Relaxed structures from a DFT study of interstitial Pt in Sc2O3 (Ia-3)

They can include metastable forms and reference structures, such as a clean host or a free molecule. Learned potentials proposed many of the starting structures, and made any amorphous part.

A periodic cell (O48PtSc32, charge -2), relaxed in r2SCAN with forces of up to 0.24 eV/Å left:
81
Lattice="0 0 -9.8336 0 9.8336 0 9.8336 0 0" pbc="T T T"
Sc 2.426 2.763 -9.776
Sc 0.005 4.927 -9.823
Sc 7.414 7.004 -9.785
Sc 4.907 9.774 -9.81
Sc 9.823 9.815 -9.816
Sc 7.396 1.983 -9.741
Sc 4.504 5.146 -9.594
O 3.534 1.259 -8.86
O 1.487 6.201 -8.872
O 8.457 8.53 -8.861
O 6.456 3.411 -8.61
O 8.932 1.316 -8.471
O 0.942 3.542 -8.493
O 5.799 6.389 -8.5
O 3.94 8.427 -8.515
O 6.198 0.799 -8.388
O 8.614 5.896 -8.367
O 1.29 8.915 -8.42
O 3.601 3.869 -8.284
Sc 0.026 7.39 -7.67
Sc 4.955 2.429 -7.64
Sc 7.055 4.913 -7.357
Sc 2.79 0.023 -7.336
Sc 2.124 4.917 -7.3
Sc 7.746 9.779 -7.298
Sc 0 2.454 -7.004
Sc 4.926 7.43 -6.97
O 1.284 0.955 -6.263
O 8.571 3.969 -6.291
O 3.663 5.907 -6.284
O 3.937 1.439 -6.163
O 0.986 6.304 -6.206
O 8.944 8.464 -6.184
O 6.205 8.928 -6.2
O 5.844 3.578 -6.122
O 6.361 6.252 -5.977
O 8.44 1.284 -5.823
O 1.429 3.621 -5.83
O 3.506 8.607 -5.829
Sc 9.807 0.005 -4.878
Sc 4.904 0.107 -4.875
Sc 7.362 2.804 -4.916
Sc 0.066 4.908 -4.919
Sc 2.451 7.064 -4.922
Sc 2.478 2.156 -4.845
Sc 5.08 5.108 -4.743
Sc 7.24 7.684 -4.748
O 8.704 6.341 -4.203
O 1.401 8.585 -3.956
O 6.323 1.327 -3.936
O 3.567 3.689 -3.916
O 0.932 1.421 -3.596
O 8.91 3.57 -3.609
O 6.24 3.857 -3.554
O 3.806 6.378 -3.616
O 3.623 1.033 -3.458
O 1.29 5.849 -3.509
O 5.684 8.702 -3.543
O 8.498 8.91 -3.482
O 6.304 6.378 -3.442
Sc 7.694 5.134 -2.786
Sc 0.036 7.396 -2.83
Sc 4.942 2.548 -2.69
Sc 2.772 4.916 -2.454
Sc 2.124 0.037 -2.434
Sc 6.984 0.029 -2.433
Sc 4.994 7.31 -2.209
Sc 9.809 2.484 -2.064
O 8.54 0.889 -1.357
O 1.264 3.994 -1.374
O 3.612 8.944 -1.366
O 8.929 6.343 -1.339
O 0.938 8.47 -1.278
O 5.84 1.353 -1.218
O 3.843 3.534 -1.185
O 3.471 6.299 -1.004
O 1.371 1.291 -0.902
O 6.311 8.44 -0.937
O 8.63 3.447 -0.675
Pt 6.624 4.654 -0.695
Sc 2.437 7.792 -0.006

A periodic cell (O48PtSc32, charge +2), relaxed in r2SCAN with forces of up to 0.27 eV/Å left:
81
Lattice="0 0 -9.8336 0 9.8336 0 9.8336 0 0" pbc="T T T"
Sc 2.465 2.804 -9.824
Sc 2.509 7.635 -9.814
Sc 4.897 9.799 -9.825
Sc 0.155 0.082 -9.176
O 3.43 1.233 -8.941
O 6.288 3.603 -8.929
O 1.389 6.143 -8.895
O 8.487 8.581 -8.785
O 0.93 3.462 -8.562
O 5.871 6.287 -8.569
O 4.004 8.401 -8.552
O 6.159 0.933 -8.451
O 8.767 1.485 -8.521
O 3.605 3.932 -8.491
O 8.534 5.831 -8.453
O 1.382 8.69 -8.281
Sc 4.897 2.442 -7.746
Sc 9.802 7.264 -7.66
Sc 2.113 4.877 -7.402
Sc 7.007 4.887 -7.407
Sc 7.626 0.01 -7.31
Sc 2.871 9.771 -7.345
Sc 9.787 2.508 -7.006
Sc 4.921 7.319 -7.049
O 1.235 0.899 -6.435
O 8.514 3.976 -6.322
O 3.636 5.807 -6.344
O 6.184 8.847 -6.323
O 3.966 1.361 -6.246
O 5.836 3.497 -6.236
O 0.951 6.261 -6.209
O 8.868 8.42 -6.122
O 1.373 3.604 -5.887
O 6.318 6.175 -5.871
O 3.541 8.495 -5.86
O 8.432 1.27 -5.822
Sc 0.041 0.004 -4.977
Sc 2.477 2.124 -4.973
Sc 9.818 4.898 -4.968
Sc 2.483 6.969 -4.954
Sc 4.904 9.81 -4.969
Sc 7.341 2.796 -4.919
Sc 4.917 4.89 -4.938
Sc 7.333 7.657 -4.923
O 6.233 1.282 -4.047
O 3.52 3.608 -4.01
O 8.44 6.184 -4.005
O 1.4 8.504 -4.048
O 1.022 1.43 -3.696
O 8.877 3.568 -3.682
O 5.82 8.407 -3.666
O 3.65 0.918 -3.572
O 1.311 5.76 -3.571
O 3.984 6.278 -3.64
O 6.194 3.966 -3.533
O 8.518 8.835 -3.324
Sc 0.048 7.191 -2.863
Sc 4.893 2.466 -2.842
Sc 2.245 9.726 -2.584
Sc 6.79 0.006 -2.505
Sc 2.832 4.885 -2.475
Sc 7.696 4.92 -2.46
Sc 0.017 2.61 -2.249
Sc 4.927 7.326 -2.117
O 8.267 1.317 -1.895
Pt 9.565 9.694 -1.81
O 1.314 3.942 -1.392
O 6.219 5.858 -1.385
O 1.1 8.252 -1.38
O 3.67 8.855 -1.412
O 5.752 1.376 -1.29
O 3.966 3.502 -1.306
O 8.91 6.295 -1.301
O 3.541 6.169 -0.952
O 1.109 1.083 -0.899
O 8.436 3.666 -0.95
O 6.312 8.543 -0.932
Sc 7.307 2.148 -0.06
Sc 4.927 4.902 -0.023
Sc 9.824 4.892 0
Sc 7.405 7.05 -0.011

A periodic cell (O48PtSc32, charge -1, atomic moments summing to 0.8 μB), relaxed in r2SCAN with forces of up to 0.22 eV/Å left:
81
Lattice="0 0 -9.8336 0 9.8336 0 9.8336 0 0" pbc="T T T"
Sc 2.517 7.622 -9.796
Sc 0.277 0.154 -9.367
O 3.485 1.27 -8.865
O 6.317 3.592 -8.935
O 1.426 6.122 -8.867
O 8.48 8.554 -8.731
O 8.823 1.474 -8.568
O 5.884 6.299 -8.574
O 6.184 0.921 -8.468
O 0.975 3.461 -8.541
O 3.669 3.974 -8.454
O 8.559 5.841 -8.475
O 4.013 8.415 -8.527
O 1.398 8.718 -8.304
Sc 4.925 2.438 -7.743
Sc 9.825 7.301 -7.689
Sc 2.132 4.868 -7.377
Sc 7.032 4.905 -7.433
Sc 7.674 9.826 -7.362
Sc 2.86 9.793 -7.339
Sc 4.936 7.322 -7.053
Sc 9.809 2.484 -7.013
O 1.263 0.919 -6.396
O 8.536 3.984 -6.322
O 3.637 5.816 -6.316
O 6.181 8.864 -6.332
O 3.971 1.372 -6.211
O 5.864 3.495 -6.229
O 0.957 6.266 -6.197
O 8.901 8.397 -6.201
O 8.429 1.292 -5.873
O 1.38 3.6 -5.86
O 6.306 6.153 -5.894
O 3.517 8.493 -5.86
Sc 7.348 7.696 -4.961
Sc 2.443 2.076 -4.937
Sc 7.366 2.788 -4.902
Sc 4.929 4.883 -4.935
Sc 9.83 4.901 -4.931
Sc 2.459 6.984 -4.92
Sc 4.864 9.798 -4.935
Sc 9.806 9.807 -4.946
O 6.189 1.3 -4.086
O 3.509 3.596 -4.013
O 8.424 6.186 -4
O 1.361 8.508 -4.012
O 0.955 1.397 -3.68
O 8.918 3.553 -3.654
O 5.761 8.38 -3.674
O 8.393 8.936 -3.743
O 1.31 5.786 -3.558
O 3.977 6.262 -3.64
O 3.582 0.887 -3.534
O 6.201 3.949 -3.525
Sc 9.817 7.286 -2.868
Sc 4.866 2.433 -2.849
Sc 2.824 4.891 -2.47
Sc 6.788 9.811 -2.53
Sc 7.743 4.88 -2.446
Sc 2.06 9.774 -2.434
Sc 0.03 2.474 -2.17
Sc 4.898 7.34 -2.104
O 8.185 1.41 -1.937
Pt 9.096 9.37 -1.599
O 1.324 3.98 -1.392
O 6.255 5.869 -1.42
O 3.623 8.866 -1.399
O 5.693 1.36 -1.296
O 4.003 3.531 -1.315
O 8.969 6.191 -1.332
O 1.13 8.235 -1.276
O 1.437 1.298 -0.904
O 8.461 3.646 -0.889
O 3.563 6.157 -0.944
O 6.193 8.515 -0.914
Sc 7.33 2.09 -0.103
Sc 7.519 7.149 -0.119
Sc 2.501 2.825 -0.016
Sc 0.017 4.875 0.001
Sc 4.985 4.919 -0.026
Sc 4.864 9.805 0

A periodic cell (O48PtSc32, charge +2), relaxed in r2SCAN with forces of up to 0.19 eV/Å left:
81
Lattice="0 0 -9.8336 0 9.8336 0 9.8336 0 0" pbc="T T T"
Sc 4.844 0.064 -9.81
Sc 7.409 2.18 -9.806
Sc 7.299 6.921 -9.732
Sc 0.273 0.264 -9.606
O 8.464 8.62 -9.115
O 3.49 1.309 -8.894
O 6.303 3.644 -8.887
O 1.369 6.221 -8.936
O 0.901 3.546 -8.567
O 3.994 8.453 -8.581
O 6.191 0.953 -8.468
O 8.885 1.446 -8.468
O 5.807 6.275 -8.524
O 3.62 3.985 -8.441
O 8.511 5.876 -8.442
O 1.337 8.871 -8.408
Sc 9.83 7.378 -7.769
Sc 4.912 2.474 -7.723
Sc 2.83 0.005 -7.358
Sc 7.701 0.024 -7.389
Sc 2.093 4.929 -7.397
Sc 7.006 4.891 -7.344
Sc 9.828 2.484 -6.984
Sc 4.917 7.371 -7.036
O 1.283 0.931 -6.332
O 8.524 3.961 -6.312
O 3.629 5.853 -6.34
O 0.919 6.318 -6.254
O 8.886 8.463 -6.291
O 6.202 8.895 -6.346
O 3.967 1.387 -6.223
O 5.852 3.513 -6.201
O 1.4 3.632 -5.888
O 6.316 6.209 -5.864
O 3.52 8.531 -5.901
O 8.424 1.266 -5.826
Sc 9.824 4.888 -4.969
Sc 2.476 7 -4.983
Sc 7.424 7.705 -4.965
Sc 4.866 9.816 -4.999
Sc 2.44 2.108 -4.932
Sc 7.375 2.798 -4.903
Sc 4.917 4.925 -4.943
Sc 0.011 9.817 -4.935
O 6.165 1.331 -4.058
O 3.511 3.638 -4.009
O 8.49 6.179 -4.029
O 1.462 8.511 -3.997
O 5.858 8.291 -3.73
O 3.58 0.951 -3.555
O 0.897 1.389 -3.649
O 8.878 3.534 -3.639
O 1.34 5.771 -3.621
O 3.966 6.297 -3.643
O 6.192 4.014 -3.536
O 8.675 8.76 -3.531
Sc 0.153 7.235 -2.925
Sc 4.861 2.541 -2.848
Sc 2.081 0.025 -2.495
Pt 6.13 0.05 -2.521
Sc 2.811 4.903 -2.485
Sc 7.699 4.956 -2.494
Sc 0.019 2.522 -2.137
Sc 4.845 7.319 -2.128
Sc 8.328 8.975 -1.559
O 1.267 4.048 -1.404
O 6.171 5.867 -1.367
O 3.548 8.872 -1.386
O 3.955 3.553 -1.304
O 8.813 6.482 -1.334
O 0.725 8.591 -1.312
O 8.717 1.014 -1.232
O 5.879 1.584 -1.245
O 1.496 1.372 -0.972
O 8.433 3.703 -0.966
O 3.487 6.207 -0.953
O 6.295 8.557 -0.965
Sc 2.466 2.885 -0.006
Sc 4.89 4.902 0
Sc 9.822 4.943 -0.014
Sc 2.456 7.731 -0.003

A periodic cell (O48PtSc32, charge +2), relaxed in r2SCAN with forces of up to 0.31 eV/Å left:
81
Lattice="0 0 -9.8336 0 9.8336 0 9.8336 0 0" pbc="T T T"
Sc 7.355 2.076 -9.808
Sc 7.343 7.048 -9.811
Sc 4.923 9.819 -9.831
O 3.528 1.268 -8.901
O 6.241 3.59 -8.943
O 1.41 6.204 -8.933
O 8.452 8.523 -8.896
O 8.889 1.301 -8.573
O 1.029 3.44 -8.59
O 5.825 6.302 -8.558
O 3.658 3.954 -8.467
O 3.994 8.428 -8.531
O 1.316 8.946 -8.462
O 6.201 0.906 -8.424
O 8.524 5.873 -8.221
Sc 4.9 2.408 -7.733
Sc 0.054 7.515 -7.748
Sc 2.255 4.973 -7.472
Sc 6.794 4.87 -7.399
Sc 2.84 9.821 -7.37
Sc 7.705 9.786 -7.353
Sc 0.032 2.259 -7.142
Sc 4.931 7.379 -7.006
O 8.269 3.544 -6.811
Pt 9.568 5.001 -6.717
O 1.323 0.924 -6.283
O 3.674 5.851 -6.302
O 1.094 6.44 -6.258
O 6.226 8.849 -6.281
O 3.972 1.372 -6.199
O 5.76 3.502 -6.184
O 8.916 8.411 -6.19
O 8.447 1.206 -5.839
O 1.114 3.783 -5.801
O 6.319 6.165 -5.823
O 3.549 8.54 -5.844
Sc 7.319 2.729 -4.957
Sc 2.471 2.07 -4.883
Sc 4.906 4.908 -4.884
Sc 2.516 7.07 -4.874
Sc 7.408 7.661 -4.901
Sc 0.002 9.813 -4.89
Sc 4.938 9.808 -4.918
Sc 0.156 4.819 -4.259
O 6.3 1.273 -3.989
O 3.439 3.642 -4.002
O 1.401 8.562 -3.951
O 8.488 6.137 -3.844
O 3.617 0.945 -3.551
O 0.94 1.409 -3.621
O 8.787 3.404 -3.589
O 4.01 6.306 -3.611
O 5.876 8.424 -3.628
O 6.173 3.942 -3.511
O 8.541 8.875 -3.511
O 1.388 6.014 -3.337
Sc 4.91 2.436 -2.806
Sc 9.811 7.444 -2.716
Sc 2.124 9.832 -2.46
Sc 7.013 9.819 -2.463
Sc 2.877 4.934 -2.405
Sc 7.639 4.868 -2.368
Sc 9.802 2.372 -2.068
Sc 4.932 7.387 -2.107
O 1.254 3.973 -1.48
O 8.525 0.902 -1.386
O 6.194 5.861 -1.379
O 3.646 8.9 -1.403
O 5.846 1.379 -1.293
O 3.98 3.515 -1.306
O 0.963 8.447 -1.267
O 8.879 6.291 -1.18
O 1.383 1.269 -0.947
O 8.442 3.603 -0.886
O 3.547 6.212 -0.919
O 6.327 8.532 -0.925
Sc 2.483 2.751 -0.037
Sc 0.05 4.869 -0.038
Sc 4.913 4.899 -0.026
Sc 2.494 7.74 -0.01
Sc 9.827 9.81 -0.029

A periodic cell (O96PtSc64, charge +2), relaxed in r2SCAN:
161
Lattice="-9.8336 -9.8336 0 -9.8336 0 -9.8336 0 -9.8336 -9.8336" pbc="T T T"
O -11.049 -11.021 -18.969
O -16.018 -15.647 -18.274
O -13.716 -13.302 -18.266
Sc -11.866 -9.668 -17.331
Pt -12.292 -12.291 -17.209
Sc -12.717 -14.915 -17.087
Sc -9.807 -7.353 -16.853
Sc -14.962 -12.359 -16.767
O -10.868 -11.281 -16.151
O -13.426 -10.923 -16.198
O -16.125 -13.871 -16.09
O -8.566 -8.936 -16.142
O -15.706 -18.267 -16.03
O -13.838 -16.22 -15.99
O -18.28 -16.06 -15.683
O -11.229 -8.552 -15.724
O -13.534 -13.563 -15.45
Sc -12.297 -16.894 -14.693
Sc -14.841 -14.838 -14.669
Sc -17.262 -12.674 -14.705
Sc -9.847 -9.831 -14.731
Sc -7.399 -7.758 -14.737
Sc -12.379 -12.023 -14.558
O -13.375 -18.397 -13.798
O -11.221 -13.48 -13.79
O -8.466 -11.127 -13.827
O -13.349 -8.553 -13.831
O -16.228 -16.092 -13.731
O -10.767 -16.131 -13.476
O -8.945 -8.477 -13.465
O -10.779 -6.326 -13.455
O -8.54 -13.814 -13.375
O -15.734 -13.383 -13.422
O -13.86 -11.207 -13.441
O -11.144 -10.796 -13.363
O -6.229 -8.931 -13.358
O -13.493 -15.747 -13.301
O -18.403 -13.826 -13.338
Sc -14.791 -17.246 -12.604
Sc -9.821 -12.309 -12.631
Sc -16.884 -14.757 -12.251
Sc -11.957 -14.766 -12.276
Sc -12.648 -9.817 -12.271
Sc -7.739 -9.85 -12.284
Sc -2.793 -9.817 -12.307
Sc -11.935 -4.933 -12.312
Sc -9.792 -17.171 -11.979
Sc -4.929 -12.275 -11.951
Sc -14.761 -12.309 -11.926
Sc -9.848 -7.389 -11.931
O -11.09 -18.67 -11.283
O -8.521 -15.652 -11.224
O -13.464 -13.812 -11.227
O -18.683 -11.201 -11.161
O -16.014 -10.759 -11.244
O -6.21 -10.769 -11.208
O -11.128 -8.894 -11.22
O -8.572 -5.856 -11.192
O -10.776 -13.354 -11.119
O -8.897 -11.236 -11.121
O -3.982 -8.452 -11.107
O -13.804 -8.425 -11.128
O -5.876 -6.322 -11.088
O -10.723 -3.543 -11.142
O -11.209 -16.02 -10.785
O -16.135 -13.461 -10.754
O -6.284 -13.457 -10.755
O -13.349 -11.117 -10.776
O -3.529 -11.103 -10.793
O -8.445 -8.547 -10.777
O -11.234 -6.197 -10.752
Sc -12.205 -2.726 -10.024
Sc -17.156 -11.91 -9.878
Sc -2.453 -7.689 -9.89
Sc -7.351 -16.825 -9.845
Sc -9.831 -14.737 -9.837
Sc -12.292 -12.639 -9.83
Sc -7.387 -11.949 -9.827
Sc -14.736 -9.825 -9.838
Sc -9.839 -9.841 -9.824
Sc -4.924 -9.844 -9.823
Sc -12.289 -7.728 -9.82
Sc -7.381 -7.041 -9.815
Sc -9.817 -4.942 -9.845
Sc -4.915 -4.921 -9.825
O -8.442 -13.459 -8.886
O -11.233 -11.119 -8.889
O -6.307 -8.562 -8.891
O -16.138 -8.524 -8.9
O -13.355 -6.198 -8.86
O -3.522 -6.208 -8.905
O -8.415 -3.623 -8.93
O -8.878 -16.15 -8.553
O -15.657 -11.212 -8.555
O -0.912 -8.363 -8.593
O -13.811 -13.363 -8.547
O -5.868 -11.264 -8.513
O -10.771 -8.437 -8.54
O -8.914 -6.292 -8.535
O -8.46 -0.879 -8.493
O -11.121 -13.812 -8.44
O -8.549 -10.772 -8.44
O -13.465 -8.887 -8.439
O -3.612 -8.89 -8.441
O -6.21 -5.868 -8.425
O -11.159 -3.826 -8.385
Sc -9.623 -2.391 -7.817
Sc -9.846 -12.291 -7.717
Sc -14.777 -7.397 -7.73
Sc -4.914 -7.365 -7.729
Sc -7.764 -14.764 -7.379
Sc -16.821 -9.819 -7.371
Sc -11.947 -9.834 -7.367
Sc -7.039 -9.831 -7.378
Sc -7.712 -4.919 -7.371
Sc -2.805 -4.915 -7.382
Sc -9.836 -7.385 -7.02
Sc -4.906 -2.458 -7.031
O -13.464 -10.77 -6.309
O -8.541 -8.881 -6.324
O -11.138 -5.86 -6.309
O -1.286 -5.862 -6.31
O -6.201 -3.978 -6.309
O -8.928 -13.371 -6.194
O -10.774 -11.219 -6.202
O -5.836 -8.458 -6.214
O -3.979 -6.312 -6.209
O -8.883 -3.485 -6.237
O -8.443 -6.188 -5.858
O -3.518 -3.63 -5.861
O -6.309 -1.291 -5.863
O -6.336 -11.127 -5.819
O -11.227 -8.542 -5.845
Sc -12.293 -11.944 -4.919
Sc -9.835 -9.829 -4.924
Sc -4.933 -9.809 -4.904
Sc -7.369 -7.709 -4.934
Sc -2.461 -7.022 -4.929
Sc -9.826 -4.905 -4.926
Sc -4.911 -4.909 -4.926
Sc -0.015 -4.925 -4.911
Sc -7.364 -2.802 -4.922
Sc -4.92 -0.013 -4.913
O -8.448 -11.122 -3.995
O -6.304 -6.203 -3.972
O -1.401 -3.633 -3.974
O -8.873 -8.429 -3.661
O -6.178 -8.895 -3.557
O -5.853 -3.514 -3.628
O -3.975 -1.395 -3.63
O -11.119 -10.772 -3.522
O -3.621 -5.856 -3.53
Sc -9.822 -12.274 -2.824
Sc -4.901 -7.362 -2.818
Sc -7.698 -9.827 -2.498
Sc -7.011 -4.901 -2.466
O -3.605 -3.954 -1.387
O -5.805 -6.274 -1.284
O -8.355 -8.491 -1.018
Sc -9.743 -9.745 -0.082
Sc -4.903 -4.92 -0.019

A periodic cell (O96PtSc64, charge +2), relaxed in r2SCAN with forces of up to 0.10 eV/Å left:
161
Lattice="-9.8336 -9.8336 0 -9.8336 0 -9.8336 0 -9.8336 -9.8336" pbc="T T T"
O -11.235 -11.107 -18.728
O -13.817 -13.354 -18.378
O -16.059 -15.678 -18.277
Sc -12.641 -14.737 -17.207
Sc -11.949 -9.824 -17.212
Sc -14.745 -12.304 -16.865
Sc -9.847 -7.374 -16.852
O -13.463 -10.775 -16.153
O -16.051 -13.809 -16.147
O -8.555 -8.895 -16.137
O -15.7 -18.261 -16.043
O -13.82 -16.134 -16.037
O -10.758 -11.21 -16.042
O -18.284 -16.031 -15.701
O -13.349 -13.459 -15.684
O -11.228 -8.556 -15.658
Sc -14.755 -19.651 -14.752
Sc -14.764 -14.75 -14.76
Sc -17.24 -12.648 -14.763
Sc -12.238 -11.964 -14.778
Sc -7.38 -7.715 -14.756
Sc -12.308 -16.855 -14.746
Sc -9.819 -9.839 -14.745
O -13.488 -8.516 -13.872
O -13.371 -18.365 -13.811
O -16.155 -16.034 -13.813
O -11.168 -13.492 -13.839
O -8.365 -11.154 -13.804
O -10.789 -16.14 -13.468
O -15.719 -13.358 -13.462
O -13.8 -11.389 -13.537
O -8.906 -8.445 -13.454
O -10.771 -6.301 -13.455
O -13.473 -15.664 -13.355
O -8.479 -13.898 -13.424
O -18.396 -13.812 -13.372
O -6.211 -8.887 -13.364
O -10.98 -10.909 -13.327
Sc -9.662 -12.438 -12.747
Sc -14.758 -17.202 -12.646
Sc -16.879 -14.753 -12.307
Sc -11.963 -14.73 -12.321
Pt -13.53 -9.796 -12.331
Sc -7.724 -9.813 -12.308
Sc -2.814 -9.821 -12.299
Sc -11.95 -4.902 -12.285
Sc -9.852 -17.193 -11.956
Sc -14.83 -12.351 -11.937
Sc -4.92 -12.281 -11.947
Sc -9.799 -7.325 -11.943
Sc -11.331 -10.71 -11.363
O -11.133 -18.701 -11.231
O -8.569 -15.646 -11.232
O -13.484 -13.806 -11.192
O -10.847 -13.192 -11.152
O -16.068 -10.781 -11.209
O -6.258 -10.781 -11.22
O -8.543 -5.827 -11.218
O -18.753 -11.215 -11.123
O -9.09 -11.091 -11.124
O -3.991 -8.431 -11.125
O -13.775 -8.253 -11.065
O -5.849 -6.294 -11.126
O -10.786 -3.51 -11.121
O -10.934 -8.846 -11.042
O -11.249 -15.981 -10.785
O -16.167 -13.469 -10.769
O -6.329 -13.447 -10.772
O -13.358 -11.119 -10.771
O -3.541 -11.11 -10.781
O -8.325 -8.484 -10.782
O -11.215 -6.186 -10.771
Sc -7.408 -16.834 -9.837
Sc -9.842 -14.74 -9.845
Sc -4.921 -14.736 -9.826
Sc -17.235 -11.928 -9.833
Sc -7.365 -11.938 -9.828
Sc -14.823 -9.777 -9.789
Sc -4.922 -9.823 -9.841
Sc -0.014 -9.819 -9.835
Sc -12.254 -7.665 -9.786
Sc -2.469 -7.711 -9.841
Sc -7.337 -6.969 -9.821
Sc -9.84 -4.895 -9.826
Sc -4.943 -4.941 -9.827
Sc -12.299 -2.792 -9.833
Sc -12.378 -12.766 -9.711
Sc -9.547 -9.574 -9.58
O -11.2 -11.062 -9.096
O -8.471 -13.446 -8.926
O -16.169 -8.526 -8.894
O -6.325 -8.542 -8.88
O -13.364 -6.188 -8.884
O -3.529 -6.204 -8.886
O -8.441 -3.624 -8.893
O -8.933 -16.114 -8.557
O -15.677 -11.198 -8.552
O -5.858 -11.238 -8.559
O -13.866 -13.388 -8.507
O -10.773 -8.395 -8.459
O -0.953 -8.423 -8.541
O -8.897 -6.316 -8.543
O -11.158 -13.803 -8.434
O -8.498 -10.803 -8.382
O -13.472 -8.884 -8.445
O -3.639 -8.892 -8.449
O -6.196 -5.852 -8.423
O -11.126 -3.963 -8.435
O -8.546 -0.927 -8.445
Sc -9.843 -12.291 -7.751
Sc -4.913 -7.384 -7.719
Sc -14.765 -7.349 -7.717
Sc -9.833 -2.447 -7.731
Sc -7.742 -14.742 -7.381
Sc -16.874 -9.824 -7.363
Sc -11.96 -9.811 -7.371
Sc -6.986 -9.833 -7.35
Sc -7.727 -4.908 -7.38
Sc -2.836 -4.954 -7.33
Sc -9.828 -7.344 -6.975
Sc -4.929 -2.441 -7.012
O -10.798 -11.216 -6.272
O -13.465 -10.763 -6.32
O -8.544 -8.898 -6.328
O -11.128 -5.853 -6.312
O -1.305 -5.864 -6.297
O -6.196 -3.978 -6.322
O -8.922 -13.347 -6.234
O -5.853 -8.455 -6.2
O -3.978 -6.329 -6.189
O -8.893 -3.521 -6.214
O -6.322 -11.139 -5.865
O -8.424 -6.206 -5.861
O -3.529 -3.624 -5.854
O -6.308 -1.282 -5.87
O -11.244 -8.547 -5.842
Sc -4.966 -9.863 -4.978
Sc -9.829 -4.951 -4.952
Sc -7.33 -2.827 -4.956
Sc -12.303 -11.932 -4.921
Sc -9.845 -9.835 -4.929
Sc -7.389 -7.734 -4.912
Sc -2.446 -7.033 -4.895
Sc -4.909 -4.91 -4.92
Sc -0.014 -4.907 -4.92
O -8.454 -11.122 -3.989
O -6.315 -6.2 -3.989
O -1.407 -3.621 -3.983
O -8.927 -8.436 -3.644
O -5.837 -3.527 -3.63
O -3.988 -1.382 -3.636
O -11.131 -10.766 -3.544
O -6.253 -8.893 -3.532
O -3.634 -5.847 -3.523
Sc -9.849 -12.286 -2.812
Sc -4.974 -7.301 -2.83
Sc -7.756 -9.828 -2.462
Sc -6.999 -4.921 -2.456
O -3.645 -3.97 -1.392
O -5.884 -6.292 -1.286
O -8.455 -8.521 -0.947

A periodic cell (O48PtSc32, charge +1, atomic moments summing to 0.9 μB), relaxed in r2SCAN with forces of up to 0.20 eV/Å left:
81
Lattice="0 0 -9.8336 0 9.8336 0 9.8336 0 0" pbc="T T T"
Sc 7.296 7.12 -9.798
Sc 9.376 4.494 -9.183
O 3.525 1.274 -8.905
O 6.373 3.632 -8.869
O 1.206 6.062 -8.95
O 8.41 8.61 -8.885
O 8.872 1.46 -8.559
O 3.926 8.41 -8.571
O 6.176 0.92 -8.462
O 1.036 3.367 -8.504
O 3.659 3.959 -8.46
O 5.789 6.314 -8.531
O 1.278 8.848 -8.47
O 8.387 5.979 -8.329
Sc 4.923 2.439 -7.723
Sc 9.797 7.408 -7.732
Sc 7.704 0.026 -7.381
Sc 2.144 4.877 -7.381
Sc 2.801 9.809 -7.403
Sc 6.91 4.953 -7.313
Sc 0.037 2.367 -6.969
Sc 4.883 7.394 -7.037
O 8.577 3.982 -6.455
O 1.308 0.898 -6.307
O 3.622 5.846 -6.328
O 0.956 6.306 -6.256
O 6.191 8.907 -6.332
O 3.974 1.383 -6.223
O 5.845 3.521 -6.192
O 8.886 8.456 -6.219
O 8.447 1.292 -5.855
O 1.407 3.62 -5.855
O 3.513 8.544 -5.869
O 6.271 6.234 -5.834
Sc 9.827 4.918 -4.97
Sc 0.004 0.005 -4.944
Sc 4.909 0.003 -4.931
Sc 2.479 2.105 -4.913
Sc 7.378 2.813 -4.933
Sc 4.926 4.925 -4.925
Sc 2.463 7.025 -4.95
Sc 7.355 7.749 -4.947
O 6.322 1.301 -4.007
O 3.589 3.612 -4.02
O 8.456 6.231 -4.029
O 1.398 8.555 -4.02
O 8.888 3.534 -3.67
O 3.997 6.326 -3.657
O 0.932 1.386 -3.649
O 1.299 5.815 -3.569
O 5.849 8.453 -3.639
O 8.514 8.962 -3.586
O 3.64 0.944 -3.531
O 6.238 4.012 -3.533
Sc 9.798 7.518 -2.915
Sc 4.961 2.454 -2.838
Sc 2.111 0.017 -2.465
Sc 7.002 0 -2.476
Sc 2.976 4.903 -2.506
Sc 7.727 4.985 -2.471
Sc 9.812 2.418 -2.161
Sc 4.917 7.387 -2.117
O 1.529 3.73 -1.637
O 8.525 0.928 -1.408
Pt 0.562 5.462 -1.376
O 6.205 5.875 -1.39
O 3.587 8.86 -1.402
O 5.821 1.355 -1.314
O 4.095 3.53 -1.3
O 8.733 6.658 -1.334
O 0.922 8.504 -1.333
O 1.384 1.272 -0.94
O 8.387 3.607 -0.924
O 3.566 6.191 -0.931
O 6.258 8.567 -0.947
Sc 2.39 7.664 -0.062
Sc 9.826 0.014 -0.015
Sc 7.307 2.047 -0.03
Sc 2.527 2.773 -0.04
Sc 4.959 4.913 -0.001
Sc 4.861 9.807 -0.016
